DFT results

trigonal ScCu2GaO4 (P-3m1, #164), +2.25% isotropic strain within the (0001) plane
functional: r2SCAN meta-GGA
cell volume per atom: 12.3 Å3/atom

monoclinic ordered Au2Sn0.5Si0.5S3 (Cm, #8)
functional: DFT (PBEsol)
cell volume per atom: 24.5 Å3/atom

scheelite-type lead(II) tungstate
functional: DFT (PBEsol)
cell volume per atom: 14.8 Å3/atom
measured: volume 14.81 Å³/atom (290 K, diffraction)

tetragonal AgCaAsO4 (I-4, #82)
functional: r2SCAN meta-GGA
cell volume per atom: 17.5 Å3/atom

tetragonal MgZnCdSnSe4 (I-4, #82)
functional: HSE06 hybrid DFT
cell volume per atom: 28.9 Å3/atom

cubic NbMn4Pb (F-43m, #216)
functional: HSE12s
cell volume per atom: 19.9 Å3/atom

cubic Fe2Rh (Fd-3m, #227)
functional: rSCAN
cell volume per atom: 12.7 Å3/atom

tetragonal In3N2P (I-4m2, #119)
functional: r2SCAN+D3(BJ)
cell volume per atom: 18.3 Å3/atom

AgLi2LaP2 (P-3m1), +3% uniaxial strain along [0001]
functional: r2SCAN+SOC
cell volume per atom: 18.5 Å3/atom

WGeSi (I4mm)
functional: TPSS
cell volume per atom: 14.1 Å3/atom

orthorhombic ordered Mg0.75Zn0.25Se (Cmmm, #65)
functional: vdW-DF3-opt2
cell volume per atom: 20.1 Å3/atom

AgLaZnIn2 (I-4m2)
functional: PET-MAD-S 1.6 (machine-learned potential)
cell volume per atom: 23.4 Å3/atom

triclinic Mg4ZnCdSe6 (P1, #1)
functional: MACE-MPA-0+D3(BJ) (machine-learned potential)
cell volume per atom: 26.0 Å3/atom

YTi2N3 (I4/mmm)
functional: revTPSS
cell volume per atom: 11.2 Å3/atom

monoclinic Ge4Sn2SiC (Pm, #6)
functional: DFT (PBEsol)
cell volume per atom: 21.7 Å3/atom

orthorhombic ordered Hg0.25Mg0.75Te (Amm2, #38), uniaxial strain ∥ [001]: +1%
functional: r2SCAN meta-GGA
cell volume per atom: 34.3 Å3/atom

tetragonal AuAg4 (I4/m, #87), under an applied pressure of 5 GPa
functional: r2SCAN meta-GGA
cell volume per atom: 16.6 Å3/atom

cubic InNiBi (F-43m, #216)
functional: r2SCAN meta-GGA
cell volume per atom: 21.7 Å3/atom

tetragonal In2SnTe (I-42d, #122)
functional: DFT (PBEsol)
cell volume per atom: 35.9 Å3/atom

tetragonal ordered Ge0.125Si0.875 (P-4m2, #115), +3% isotropic strain within the (001) plane
functional: PET-OMat-S (machine-learned potential)
cell volume per atom: 21.5 Å3/atom

orthorhombic Nb4Cu (Fmmm, #69)
functional: r2SCAN meta-GGA
cell volume per atom: 16.8 Å3/atom

CaCdGe (P4/nmm)
functional: r2SCAN meta-GGA
cell volume per atom: 23.7 Å3/atom

monoclinic MnCr3Al2B4 (Cm, #8)
functional: DFT (PBEsol)
cell volume per atom: 9.1 Å3/atom

orthorhombic magnesium orthogermanate (Imma, #74), uniaxial strain ∥ [001]: +1%
functional: DFT (PBEsol)
cell volume per atom: 10.4 Å3/atom
measured: unstrained Mg2GeO4 (Fd-3m): volume 10.01 Å³/atom (diffraction)